First-principles data

OsSr3LiO6 (space group R-3c, no. 167) by DFT-r2SCAN → volume per atom 13.7 Å³/atom
SnCuPdRh (space group F-43m, no. 216) by DFT-r2SCAN → volume per atom 15.0 Å³/atom
Al8Cu4U (space group I4/mmm, no. 139) by DFT-r2SCAN → volume per atom 15.1 Å³/atom
U3CeRb2O12 (space group R-3m, no. 166) by DFT-r2SCAN → volume per atom 19.7 Å³/atom
Pd3Rh3Ta2 (space group Pmmm, no. 47) by DFT-r2SCAN → volume per atom 14.8 Å³/atom
GdNi(SO4)(OH)3 (space group Pnma) by r2SCAN+U → volume per atom 10.2 Å³/atom [measured: volume 10.25 Å³/atom (223 K, diffraction)]
Zn11AgHf (space group C2/m, no. 12) by DFT-r2SCAN → volume per atom 14.8 Å³/atom
NbBa3NaS6 (space group R-3c, no. 167) by r2SCAN+rVV10 → volume per atom 26.1 Å³/atom
ZnHg2Br6 (space group C2/c, no. 15) by r2SCAN+rVV10 → volume per atom 31.0 Å³/atom
Ta3TeI4Br3 (space group P3m1, no. 156) by r2SCAN+rVV10 → volume per atom 30.1 Å³/atom
In3Zn8Ba3 (space group Immm, no. 71) by DFT-r2SCAN → volume per atom 24.0 Å³/atom
W2NCl9 (space group P21/c, no. 14) by r2SCAN+rVV10 → volume per atom 24.6 Å³/atom
Zn3Ag4Sr2 (space group Fmmm, no. 69) by DFT-r2SCAN → volume per atom 21.1 Å³/atom
GaInPd2Mg2 (space group Pmc21, no. 26) by DFT-r2SCAN → volume per atom 17.7 Å³/atom
FeMn2Ge3 (space group Cmmm, no. 65) by DFT-r2SCAN → volume per atom 14.9 Å³/atom
ZnCdBa2As2F2 (space group P-4m2, no. 115) by DFT-r2SCAN → volume per atom 22.5 Å³/atom
BiSrNa2H (space group P4/mmm, no. 123) by r2SCAN+rVV10 → volume per atom 24.4 Å³/atom
TiNi14Cu (space group P4/mmm) by DFT-r2SCAN → volume per atom 10.8 Å³/atom
Al2Pt4HfSc (space group P-6m2, no. 187) by DFT-r2SCAN → volume per atom 17.0 Å³/atom
Ag2NiSnF8 (space group P2/m) by r2SCAN+U → volume per atom 14.9 Å³/atom
PtSr2BaO6 (space group P21/c, no. 14) by DFT-r2SCAN → volume per atom 15.7 Å³/atom
CuAl (space group P213) by DFT-r2SCAN → volume per atom 13.3 Å³/atom [measured: CuAl (C2/m): volume 14.03 Å³/atom (diffraction)]
Co2TeO3Cl2 (space group P21/m, no. 11) by r2SCAN+U+rVV10 → volume per atom 16.5 Å³/atom
ScHfRuAl (space group P4mm) by DFT-r2SCAN → volume per atom 17.8 Å³/atom
Ag9Ge2O11N (space group P1, no. 1) by DFT-r2SCAN → volume per atom 14.4 Å³/atom
C8H6ClF3N2O4 (space group P-1, no. 2) by r2SCAN+rVV10 → volume per atom 10.5 Å³/atom [measured: volume 11.54 Å³/atom (293 K, diffraction)]
Pt2TaMg (space group Pmm2, no. 25) by DFT-r2SCAN → volume per atom 16.1 Å³/atom
LiTl3Pa2Se6 (space group C2/m) by r2SCAN+rVV10 → volume per atom 28.9 Å³/atom
Pd5AgSe (space group P4/mmm) by DFT-r2SCAN → volume per atom 16.2 Å³/atom
SrGdAgTe3 (space group Cmcm) by r2SCAN+rVV10 → volume per atom 30.9 Å³/atom
Pt4PdNi7 (space group P-1, no. 2) by DFT-r2SCAN → volume per atom 12.8 Å³/atom
NiCaAs2 (space group I-4m2, no. 119) by DFT-r2SCAN → volume per atom 19.3 Å³/atom